Simulation summary

* Li4V2O7 (C2/m): DFT (PBE) calculated energy band gap 3.41 eV
* W2OsB2 (Cmmm), no spin: DFT (r2SCAN) average volume per atom 11.3 Å^3/atom
* RhTeCl (P63mc): r2SCAN+D4 average volume per atom 23.4 Å^3/atom
* KCr3As3 (P21/m): r2SCAN+rVV10 magnetic moment per atom 0.34 μ_B/atom
* RbNa2BO3 (Pmmn): DFT (PBE) magnetic moment per atom 0.00 μ_B/atom
* HgAlCrS4 (Imma): DFT (r2SCAN) average volume per atom 19.5 Å^3/atom
* MnFeNi2 (P4/mmm): DFT (r2SCAN) largest local moment 3.64 Bohr magnetons, magnetization 2.04 T, magnitude of the spin polarization at the Fermi level 64 %, E(lowest non-FM order) − E(FM) 11 meV per magnetic atom
* GdRuSiH (P4/nmm): DFT (r2SCAN) calculated energy band gap 0.00 eV
* AgAuBr3Cl (Cc): hybrid DFT (HSE06) calculated energy band gap 1.49 eV
* potassium vanadium trioxide (KVO3) (Pbcm): DFT (r2SCAN) theoretical density 2.93 g cm⁻³, ΔE vs. competing phases -19 meV atom⁻¹, cohesive energy per atom 5.35 eV per atom; vs experiment: density = 2.848 g/cm³ (orthorhombic, calculated from measured cell, X-ray density)
* Mn7O8 (Fm-3m): the learned potential PET-OMATPES (at r2SCAN+U's structures) MLIP energy relative to the mixture or to the other trial 22 meV atom⁻¹, pressure predicted by a machine-learning interatomic potential for the DFT-relaxed cell -0.5 GPa
* Ti2TcAl (Fm-3m): DFT (r2SCAN) average volume per atom 15.3 Å^3/atom
* Cs4CuO4 (C2/m): r2SCAN+rVV10 average volume per atom 22.7 Å^3/atom
* RbSe (P-62m): DFT (PBE) theoretical density 3.36 g cm⁻³, ΔE vs. competing phases -37 meV atom⁻¹, cohesive energy per atom 2.64 eV per atom
* MgSiO2(OH)2 (P21/c): HSE06+D3 magnetic moment per atom 0.00 μ_B/atom
* Na3Mn2CrO6 (C2/m): r2SCAN+U+rVV10 average volume per atom 10.4 Å^3/atom
* SrMoO3 (P21/m): r2SCAN+U largest local moment 1.06 Bohr magnetons, magnetization 0.00 T, E(lowest non-FM order) − E(FM) -113 meV per magnetic atom
* YAg2BS4 (I-42m): DFT (r2SCAN) average volume per atom 18.9 Å^3/atom
* Sr2MnO3F (P4/nmm): r2SCAN+U average volume per atom 13.8 Å^3/atom
* Rb2Co3F12 (P-1): r2SCAN+U theoretical density 3.63 g cm⁻³, ΔE vs. competing phases 31 meV atom⁻¹
* K3Au4Te4 (P-6m2): DFT (r2SCAN) magnetic moment per atom 0.00 μ_B/atom
* Pb3Zn3V2TeO14 (P321): DD-r2SCANH with spin-orbit coupling offset of the lowest direct gap above the band gap computed with DD-r²SCANH 0.55 eV
* CsMgAs (P63/mmc): r2SCAN+rVV10 enthalpy of formation -0.69 eV per atom
* Gd2GaAsS2 (P-3m1): DFT (PBE) average volume per atom 25.1 Å^3/atom
* RbAuS (C2/c): r2SCAN+rVV10 elastic shear modulus 4 GPa, elastic modulus (E) 11 GPa
* CdSiP2 (Pmc21): DFT (r2SCAN) enthalpy of formation -0.24 eV per atom; vs experiment: CdSiP2 (I-42d): formation enthalpy = -108.8 kJ/mol
* La3BiO2S4 (P4/nmm): r2SCANh calculated smallest direct gap 1.13 eV, theoretical density 5.52 g cm⁻³, ΔE vs. competing phases 58 meV atom⁻¹
* RbNiFeF6 (Imma): DFT (r2SCAN) CBM spin splitting 2.23 eV
* MgAuGa (P-62m): DFT (r2SCAN) average volume per atom 17.7 Å^3/atom; vs experiment: volume = 17.62 Å³/atom (296 K, diffraction)
* LiZr3Te6 (R-3): r2SCAN+rVV10 enthalpy of formation -1.10 eV per atom
* Eu3Cu2Zn2P4 (P-3m1): DFT (r2SCAN) theoretical density 6.49 g cm⁻³, ΔE vs. competing phases 0 meV atom⁻¹, cohesive energy per atom 3.76 eV per atom, electronic density of states at the Fermi level N(E_F) 0.26 per eV per atom
* Ba2Mn3As4 (Ibam): DFT (r2SCAN) magnetic moment per atom 0.00 μ_B/atom